- TaMoCN (Pmm2): DFT (LDA) calculated VBM–CBM gap 0.00 eV
- PtRu₃ (Pm-3m): DFT (r2SCAN) lowest Γ-point phonon frequency excluding acoustic modes (imaginary reported as negative) 128.0 cm^-1
- Mg2NiAl3 (P63/mmc): PET-OMat-S (machine-learned potential) C44 44.96 GPa, Poisson's ratio νH in the Hill approximation 0.280, longitudinal wave velocity of the polycrystalline aggregate 6.492 km/s, aggregate shear-wave velocity VS 3.591 km/s, elastic Debye temperature θD 468.6 K
- Cs₅HBr₄ (I4/m): PET-MAD-S 1.6 (machine-learned potential) bulk modulus K 11 GPa
- LiHfNO (Pmmn): hybrid DFT (HSE06) calculated min. direct gap 3.086 eV
- YFe₂GeSi (I4mm), +0.75% isotropic strain within the (001) plane: DFT (PBEsol) (remark: without LO-TO splitting) highest-frequency Γ mode without LO–TO splitting 430 cm^-1
- TaRuRhNi (Pmmm): DFT (r2SCAN) resistivity ρ at 300 K 14.9 uOhm cm
- Ba2TlTaO6 (Fm-3m): DFT (PBEsol) V/N 14.8 Å^3/atom
- FeN2 (Pnnm): DFT (LDA) density of states within about 0.4 eV of the Fermi energy 0.881 states/eV per atom, spin polarization P close to the Fermi level -8.16 %, maximum spin magnetic moment on a single atom 0.069 μ_B
- α-PbO (P4/nmm), -1.5% isotropic strain within the (110) plane: r²SCAN+rVV10 V/N 19.3 Å^3/atom [lab value: unstrained PbO (P4/nmm): volume 19.63 Å³/atom (78 K, diffraction)]
- Al₃As₂Sb (I-4m2), 6 GPa: DFT (LDA) calculated VBM–CBM gap 0.93 eV
- WNiCu2 (P4mm): DFT (PBEsol) (remark: without LO-TO splitting) highest-frequency Γ mode without LO–TO splitting 269 cm^-1
- Ti3VC2As2 (P3m1), on the lattice of Ti3VC2Sb2: DFT (LDA) density of states within about 0.2 eV of the Fermi energy 0.516 states/eV per atom
- TiSi2C3 (P3m1), at 10 GPa: DFT (PBEsol) (remark: doubtful: two programs disagree under PBEsol) lattice thermal conductivity parallel to c (300 K) 52.87 W m⁻¹ K⁻¹
- Se (P3₁21), +2.25% [11-20]/[0001] shear strain: r²SCAN+D3(BJ) E(ε) − E(0) 0.938 meV atom⁻¹, stress in shear 0.491 GPa
- CsAg₂ScP₂O₈ (P-3m1): DFT (PBEsol) ΔHf -2.07 eV/atom